Y3Cu3Sb4 (I-43d): theory against experiment

Lattice thermal conductivity at 300 K. Calculations give 2.82 W/(m K) with Boltzmann equation in r2SCAN+rVV10, 2.54 W/(m K) with Boltzmann equation in the hybrid HSE06 and 2.5 W/(m K) with r²SCAN. In the lab it is 3.8 W/(m K) (thermal conductivity, 300 K, less the electrons' part).